{"formula": "Zn2SiS4", "sg": "Pmn21", "xc": "DFT-PBE", "magnetic moment [μB/atom]": 0.0}
{"formula": "NbRe2B", "sg": "Cmcm", "xc": "DFT-r2SCAN", "bulk modulus [GPa]": 326}
{"formula": "LaRhN", "sg": "P4/mmm", "xc": "DFT-r2SCAN", "magnetic moment [μB/atom]": 0.0}
{"formula": "KAg₃Cu₂S₃", "sg": "P6₃/mcm", "xc": "r2SCAN+rVV10", "volume [Å³/atom]": 20}
{"formula": "Mg₂(BO₃)F", "sg": "Pnma", "xc": "PBE0", "volume [Å³/atom]": 10, "lab value": "volume = 9.69 Å³/atom (diffraction)"}
{"formula": "YCo₃C", "sg": "Pm3̄m", "xc": "DFT-r2SCAN", "volume [Å³/atom]": 12}
{"formula": "Co₈H", "sg": "P3̄m1", "xc": "DFT-r2SCAN", "largest atomic moment [μB]": 1.99, "magnetisation [T]": 1.90, "size of the spin polarisation at Fermi level [%]": 67, "lead of parallel spins over the best other order [meV per magnetic atom]": 15}
{"formula": "MgAs2O6", "sg": "P-31m", "xc": "AFQMC on cohesion (against r2SCAN)", "correction by AFQMC to the cohesive energy [eV per atom]": 0.05}
{"formula": "NaLaTi2O6", "sg": "R32", "xc": "DFT-HSE06", "calculated least direct gap [eV]": 3.73, "density [g/cm³]": 5.15}
{"formula": "Cs₃YBr₆", "sg": "P2₁/c", "xc": "DFT-r2SCAN", "density [g/cm³]": 3.63, "energy above competing phases [meV/atom]": 24, "cohesive energy [eV/atom]": 3.55}
{"formula": "ZrMn₂", "sg": "P6₃/mmc", "xc": "DFT-r2SCAN", "formation energy [eV/atom]": -0.2, "lab value": "formation enthalpy = -66.6 kJ/mol (high-temperature drop calorimetry)"}
{"formula": "HfBeC", "sg": "P6₃/mmc", "xc": "rev-vdW-DF2", "density [g/cm³]": 11.07, "energy above competing phases [meV/atom]": 101, "states at Fermi level [per eV per atom]": 0.11}
{"formula": "lead chloride iodide", "sg": "Pnma", "xc": "DD-r2SCANH with spin-orbit coupling", "calculated band gap [eV]": 3.1}
{"formula": "half-Heusler LiMgBi", "xc": "r2SCAN+rVV10", "volume [Å³/atom]": 25}
{"formula": "lithium orthosilicate", "sg": "Cmcm", "xc": "DFT-r2SCAN", "bulk modulus [GPa]": 98}
{"formula": "cesium oxide", "sg": "P2₁/c", "xc": "DFT-PBE", "volume [Å³/atom]": 37, "lab value": "Cs2O (R-3m): volume = 33.10 Å³/atom (diffraction)"}